formula & space group & system & method & remark & cell volume per atom [Å³/atom] & lab value \\
\hline
LaOs$_2$Ga$_2$C & #123 & - & HSE06 & - & 16 & - \\
Cu$_3$Mo$_{13}$ & #38 & - & r2SCAN & - & 15 & - \\
Sr$_2$LuBiO$_6$ & #12 & under biaxial strain of -1.6% in the (010) plane & r2SCAN & - & 14 & - \\
GaAl$_3$P$_4$ & #25 & - & GAM & - & 21 & - \\
Mg2ZnSb2 & P3m1 & - & SCAN+rVV10 & - & 24 & - \\
H$_4$MnO$_2$Cl$_2$ & #12 & ε_[001] = +3%, uniaxial & CHGNet 0.3.0 (machine-learned potential) & not the ground state; doubtful: it relaxed to a cell whose proportions differ from the given one's by over 8% & 15 & unstrained H4MnO2Cl2 (C2/m): volume 13.22 Å³/atom (diffraction) \\
Na$_2$FeC$_5$N$_6$H$_4$O$_3$ & #58 & under biaxial strain of -2% in the (001) plane & MS1 & - & 13 & unstrained Na2FeC5N6H4O3 (Pnnm): volume 13.72 Å³/atom (293 K, diffraction) \\
CaMgOS & P63mc & - & r2SCAN & - & 18 & - \\
W$_3$MoCu$_2$Ru$_{10}$ & #123 & - & PBEsol & - & 14 & - \\
Au2N2C2SO & Pm & - & rev-vdW-DF2 & - & 18 & - \\
YZnGa & P63/mmc & - & PBEsol & - & 19 & - \\
NaAs$_3$O$_4$I$_2$ & #38 & pressure: 2 GPa & PBEsol & - & 17 & - \\
In$_4$SiO$_8$ & #12 & - & r2SCAN & - & 13 & - \\
ZrMn$_6$AlIn$_3$Sn$_2$ & #187 & magnetic moments reversed on every other (10$\bar{1}$1) plane & PBEsol & - & 16 & - \\
Ag$_3$NbSeTe$_3$ & #160 & - & PBEsol & - & 30 & - \\
SrLa$_2$Cu$_3$Ag$_3$ & #189 & - & PET-OMat-S (machine-learned potential) & - & 24 & - \\